DFT results

[PBEsol] tetragonal BaTiO3 (space group P4mm), Sr substituting for Ba, 12.5% Sr: theoretical largest gap near EF = 1.852 eV, theoretical E_LUMO − E_HOMO = 1.852 eV; vs experiment: undoped BaTiO3 (P4mm): band gap 3.1 eV (bulk)
[HSE06] K3NbO8 (space group #121), Rb atom occupying a K lattice site (8-fold site), 1 in every 12 substituted: theoretical largest gap near EF = 4.627 eV, theoretical E_LUMO − E_HOMO = 4.627 eV
[revPBE0] ilmenite-type ZnGeO₃ (space group R3̄): theoretical largest gap near EF = 5.101 eV, theoretical E_LUMO − E_HOMO = 5.101 eV
[r²SCAN] monoclinic CuAsO₄ (space group C2/c): theoretical largest gap near EF = 1.303 eV, theoretical E_LUMO − E_HOMO = 1.303 eV
[HSE06] orthorhombic ScNbO₄ (space group Pnc2), Nb-site Hf (Hf_Nb), 1 in 4: theoretical largest gap near EF = 4.106 eV, theoretical E_LUMO − E_HOMO = 0.225 eV, total spin moment ms of the cell = 1 μB, highest spin magnetic moment among all atomic sites = 0.369 μB; vs experiment: undoped ScNbO4 (monoclinic wolframite-type, P2/c): band gap 4.8 eV (powder, UV-vis diffuse reflectance)
[RS-DDH] rhombohedral CsRb₂YI₆ (space group R3), I-site Se (Se_I) (site 1 of 2), 1 in 18 (remark: doubtful): theoretical largest gap near EF = 3.284 eV
[HSE06] tetragonal PbTiO₃ (space group P4mm), O-site As (As_O) (1-fold site), 1 in 18: theoretical largest gap near EF = 1.494 eV, theoretical E_LUMO − E_HOMO = 0.000 eV, total spin moment ms of the cell = 1 μB, highest spin magnetic moment among all atomic sites = 0.330 μB
[HSE06] SiO2 (space group C2/c), Nb substituting for Si (site 1 of 2), 1 in 18: theoretical largest gap near EF = 4.067 eV, theoretical E_LUMO − E_HOMO = 2.731 eV, total spin moment ms of the cell = 1 μB, highest spin magnetic moment among all atomic sites = 0.491 μB; vs experiment: undoped SiO2 (phase not stated): band gap 9.0 eV (300 K)